Simulation summary

non-SCC DFTB (tight binding) gives high quartz (SiO₂) (+2% strain applied along the [112̄0] axis) a cell volume per atom of 13.1 Å3/atom. When unstrained SiO2 (P6222) is measured, the volume is 13.23 Å³/atom (diffraction).
DFT-PBE predicts that simple cubic As has a cell volume per atom of 20.3 Å3/atom. Measurements on As (R-3m) find a volume of 21.52 Å³/atom (299 K, diffraction).
GFN1-xTB (tight binding) predicts that ordered Ge₀.₆₂₅Sn₀.₃₇₅ in Pmm2 has a cell volume per atom of 27.1 Å3/atom.
rigid-ion Morse (force field) predicts that ordered ZrGe₀.₅Si₀.₅O₄ in I4̄ ((100) biaxial strain, ε = -1%) has a cell volume per atom of 10.1 Å3/atom.
PW91 gives AuCuSn2 in R-3 (+2% biaxial strain in the (0001) plane) a cell volume per atom of 22.5 Å3/atom.
DFT-PBEsol predicts that Mg₃InGaO₆ in R3m (-4.5% strain applied along the [0001] axis) has a cell volume per atom of 11.6 Å3/atom.
MEAM (force field) gives MgY in P-6m2 a cell volume per atom of 28.5 Å3/atom. In the lab, MgY (Pm-3m) shows a volume of 27.37 Å³/atom (diffraction).
MACE-MPA-0 (machine-learned potential) gives Au₂HgSn in P6̄m2 (pressure: 2 GPa) a cell volume per atom of 23.3 Å3/atom.
SevenNet-0 (machine-learned potential) predicts that zinc-blende AlP in F4̄3m has a cell volume per atom of 20.8 Å3/atom.
PBE+U predicts that Ag2FeF5 in I41/amd has a cell volume per atom of 19.0 Å3/atom.
MACE-MPA-0 (machine-learned potential) predicts that TiTa₂NbC₄ in Cmmm ((001) biaxial strain, ε = +1.6%) has a cell volume per atom of 11.2 Å3/atom.
DFT-PBEsol gives ordered YSc₀.₅In₀.₅N₂ in R3m ((0001) biaxial strain, ε = -1.5%) a cell volume per atom of 12.8 Å3/atom.